First-principles data

According to r²SCAN, the (101) surface of PtCuAl4 (space group No. 123) (10.1 Å film) has a work function of 4.12 eV.

According to GGA-PBEsol, a thin (111)-oriented layer of nickel (about 10 Å thick, with Co for the outermost Ni) has a work function of 5.26 eV.

According to LDA, the (10-10) surface of NiAg (space group No. 166) (6.2 Å film) has a work function of 4.97 eV.

At the LDA level, the (110) surface of tantalum(IV) carbide (space group No. 216) (15.3 Å film) shows a work function of 4.39 eV. As measured, TaC (Fm-3m) has a work function of 3.93 eV (298 K).

According to GGA-PBEsol, the (100) surface of YCu2Ge2 (space group I4/mmm) (8.0 Å film) has a work function of 4.25 eV.

At the LDA level, the (11-20) surface of Hf2Zr2CN3 (space group No. 164) (4.7 Å film) shows a work function of 3.24 eV.

According to GGA-PBEsol, the (10-10) surface of CoNi (space group No. 166) (4.2 Å film) has a work function of 4.78 eV.

At the GGA-PBEsol level, a thin (111)-oriented layer of cobalt disilicide (about 12 Å thick, with V for the outermost Si) shows a work function of 3.48 eV.

According to LDA, the (0001) surface of hcp La (space group P63/mmc) (6.0 Å film) has a work function of 3.57 eV. Experiment gives La (A3 (hexagonal), P63/mmc) a work function of 3.3 eV (thermionic emission).

According to GGA-PBEsol, the (001) surface of TaSTe (space group No. 119) (10.4 Å film) has a work function of 4.74 eV.

According to GGA-PBE, a (111) film of Al (about 12 Å thick) has a work function of 4.09 eV.

According to GGA-PBE, the (100) surface of IrCuAl4 (space group I422) (6.0 Å film) has a work function of 4.12 eV.

According to LDA, the (11-20) surface of Ru2PtNi (space group No. 156) (4.0 Å film) (remark: doubtful) has a work function of 4.77 eV.

According to GGA-PBE, the (001) surface of yttrium dodecaboride (space group No. 225) (11.2 Å film) has a work function of 5.30 eV. In the lab, YB12 (Fm-3m) shows a work function of 4.6 eV.

At the r²SCAN level, the (11-20) surface of ScInGaN3 (space group No. 156) (7.9 Å film) shows a work function of 4.38 eV.

At the rev-vdW-DF2 level, the (001) surface of PtSn4 (space group No. 68) (12.8 Å film) shows a work function of 4.43 eV. When PtSn4 (orthorhombic PtSn4, Ccce) is measured, the work function is 4.7 eV (film, (010) face, photoemission secondary electron cut-off).